First-principles data

YSc2Se3 (P-3m1) | MACE-MPA-0 (machine-learned potential) | shear modulus (Hill average) 36.53 GPa | Young's modulus (Hill average) 93.65 GPa | elastic constant C11 118.8 GPa | elastic constant C12 38.40 GPa | elastic constant C13 58.32 GPa | elastic constant C33 96.12 GPa
TiCo2NiSi5 (P3m1), +0.8% uniaxial strain along [11-20] | GFN1-xTB (tight binding) | volume 14.1 Å³/atom
Sn$_{2}$SSe$_{3}$ (Pmn2$_{1}$) | rev-vdW-DF2 (remark: doubtful) | hole mass (harmonic mean over directions) 1.023 m_e
Ti5Al11 (P4mm), +1.2% uniaxial strain along [110] | SCAN | density of states within about 0.4 eV of the Fermi level 0.442 states/eV per atom
SnGa$_{3}$Co$_{4}$ (P4/mmm), +1.5% strain along the [100] axis, no transverse cell relaxation | PET-OMAD-S (machine-learned potential) | energy relative to the unstrained cell 1.994 meV/atom | uniaxial stress, positive in tension 3.330 GPa
B$_{5}$N$_{4}$P (I$\bar{4}$m2) | vdW-DF2 | calculated band gap 1.44 eV
GeSi$_{5}$ (P2/c) | HSE06 (remark: doubtful) | mean electron mass 0.31 m_e
RhTa$_{5}$ (Cmmm), +1% [100] uniaxial strain | r2SCAN | longest distance from Ta to its first shell of neighbours 3.309 Å | mean transverse strain -0.379 %
Pd$_{8}$Mn (I4/mmm) | PET-OMat-S (machine-learned potential) | shear modulus (Hill average) 49.84 GPa | Young's modulus (Hill average) 133.6 GPa | elastic constant C11 215.6 GPa | elastic constant C12 74.20 GPa | elastic constant C13 121.9 GPa | elastic constant C33 188.6 GPa
SiS2 (C2221) | PBEsol | volume 23.5 Å³/atom; vs measured: SiS2 (I-42d): volume = 21.34 Å³/atom (diffraction)
SnPbSeTe (P3m1) | rVV10 | calculated band gap 0.00 eV
MgVO3 (Cmcm), +2.4% biaxial strain in the (100) plane | HSE06 | volume 14.4 Å³/atom; vs measured: unstrained MgVO3 (Cmmm): volume = 13.88 Å³/atom (diffraction)
TaCu$_{2}$LiSeS$_{3}$ (C2) | HSE06 | volume 24.1 Å³/atom
Cd$_{4}$Mg$_{2}$Se$_{2}$S$_{3}$Te (Cm), shear strain of +5.4% between the [100] and [010] directions | TM | calculated band gap 1.03 eV
Mg$_{3}$OSe$_{2}$ (Immm) | TPSS | onset of strong absorption (10 per μm) 3.675 eV | reflectance at 589 nm 20.01 % | refractive index at 589 nm 2.618 | extinction coefficient at 589 nm 0.041 | refractive index at 193 nm 2.631 | extinction coefficient at 193 nm 2.200
BaSrMnZn2As2O2 (I4mm), +1% biaxial strain in the (001) plane, other dimensions held | BEEF-vdW | largest spin moment on one atom 4.263 μB